DFT results

1. SiS2, ultrathin sheet, bilayer, one layer rotated by 180°, S over deeper-lying S: HSE12s calculated lowest direct bandgap 2.903 eV
2. Ba2CPNI2 (Cm): TASK median of the energy distribution of optical transitions 8.210 eV
3. rhombohedral Ir3Au2 (#166): MS0 (remark: doubtful: it includes the strain energy of another functional's geometry) heat of formation 0.32 eV per atom
4. tetragonal EuLiTeF (#129): r2SCAN largest single-site spin moment (m_max) 6.849 Bohr magnetons
5. tetragonal Nd2MnReGe2 (#115), 1/1 SL: PBEsol magnetic moment per atom 1.67 Bohr magnetons per atom
6. orthorhombic HfV2MoN2 (#44): PET-OMAD-S (machine-learned potential) (remark: doubtful: it relaxed to a cell whose proportions differ from the given one's by over 8%) bulk modulus K 212 GPa
7. tetragonal MgCdAt4 (#82), 1/1 SL: r2SCAN+SOC calculated band gap 1.52 eV
8. Pd2B (Pnnm): PBEsol heat of formation -0.29 eV per atom
9. orthorhombic PdPtSe4 (#29), 2/2 SL: WC DOS near EF (about ±0.4 eV) 0.589 states/eV per atom
10. 3C-GeC: QSGW calculated band gap 2.54 eV
11. hexagonal IrGe (#194): HSE06 calculated band gap 0.00 eV; vs experimental value: IrGe (Pnma): band gap = 0 eV (a metal, no gap)
12. HfZrNi2Si2Ge2 (Pmm2), 1 + 1 superlattice: MACE-MPA-0 (machine-learned potential) atomic volume 15.6 A^3/atom
13. LaCuHg2 (Cmcm): PBEsol atomic volume 22.6 A^3/atom
14. cubic Ru2SiGe (#225), 1/1 SL: PET-MAD-S 1.6 (machine-learned potential) shear modulus (VRH average) 120.6 GPa, Young's modulus (Voigt–Reuss–Hill average) 305.1 GPa, isotropic Poisson ratio (VRH) 0.265, longitudinal sound speed in the polycrystalline material 6.244 km s⁻¹, transverse elastic wave velocity in the polycrystal 3.529 km s⁻¹, Debye characteristic temperature from elastic data 497.2 K
15. tetragonal CuAgSc2S4 (#82), 1/1 SL: HSE12s median of the energy distribution of optical transitions 6.101 eV
16. hexagonal MoP (#194): r2SCAN DOS near EF (about ±0.4 eV) 0.399 states/eV per atom